Benchmark for C15H24N2O4 (P1)

Volume: calculated: r²SCAN+rVV10 7.98 Å³/atom | experiment: 8.55 Å³/atom (296 K, diffraction)